DFT results

With PBEsol, we obtain for LiMg2AlTe4 (space group I-42m, no. 121) (at 1.5 GPa) a volume of 30.2 Å³ per atom.
Calculations on Ag4Cu4BiSb3 (space group P-43m) with MACE-MPA-0 (machine-learned potential) yield a volume of 20.6 Å³ per atom.
Calculations on LaFBrI (space group R3m, no. 160) with SevenNet-l3i5+D3(BJ) (machine-learned potential) yield a bulk modulus of 24 GPa.
Calculations on SnMg3O4 (space group P-4m2, no. 115) with HSE06 yield a computed band gap of 0.56 eV.
Calculations on SrCaS2 (space group R-3m, no. 166) with PBEsol+D3 yield a lowest optical phonon at the zone centre (negative if imaginary) of 136.1 cm⁻¹.
Calculations on TeO3 (space group R-3c) with HSE06 yield a computed band gap of 2.87 eV. Experimentally, it has a band gap of 3.25 eV (VF3-type rhombohedral (phase I, beta-TeO3), powder).
Calculations on Nb3W5 (space group Cmmm) with r2SCAN yield a volume of 16.6 Å³ per atom.
With vdW-DF-C09, we obtain for La2Al2SeS3 (space group Pm) (remark: doubtful: it includes the strain energy of another functional's geometry) an energy of mixing from LaAlSe2 and LaAlS2 in the P21/m structure of 12.98 meV/atom.
Calculations on YVS4 (space group P-1, no. 2) (at 2 GPa) with DD-RSH-CAM yield a computed band gap of 2.70 eV.
With PBEsol, we obtain for BeZn3S4 (space group P-43m, no. 215) a highest zone-centre vibration of the computed cell of 505.6 cm⁻¹, a Poisson's ratio (Hill average) of 0.291, a longitudinal speed of sound in a polycrystal of 5.938 km/s, a transverse speed of sound in a polycrystal of 3.221 km/s and an elastic Debye temperature of 409.4 K.
Calculations on CdHg4Se4Te (space group Imm2) with PBEsol yield a shear modulus (Hill average) of 14.11 GPa, a Young's modulus (Hill average) of 38.64 GPa, a Poisson's ratio (Hill average) of 0.369, a longitudinal speed of sound in a polycrystal of 2.999 km/s, a transverse speed of sound in a polycrystal of 1.366 km/s and an elastic Debye temperature of 147.8 K.
With HSE06, we obtain for AgIr2CuAl4 (space group P4mm, no. 99) a computed band gap of 0.00 eV.
With r2SCAN, we obtain for BaSr2O3 (space group P-3m1, no. 164) (remark: doubtful) a hole mass (harmonic mean over directions) of 1.168 m_e.
Calculations on GaVO4 (space group Cmcm, no. 63) with N12 yield a volume of 11.4 Å³ per atom.
Calculations on NaLiGa2S4 (space group I-4, no. 82) with r2SCAN yield a lowest optical phonon at the zone centre (negative if imaginary) of 105.0 cm⁻¹, a mean electronic relative permittivity of 4.373, a long-wavelength refractive index (mean over directions) of 2.091 and a birefringence (extraordinary less ordinary index) of 0.032.
Calculations on WPt5 (space group P-62m, no. 189) with OFR2 yield a volume of 15.1 Å³ per atom.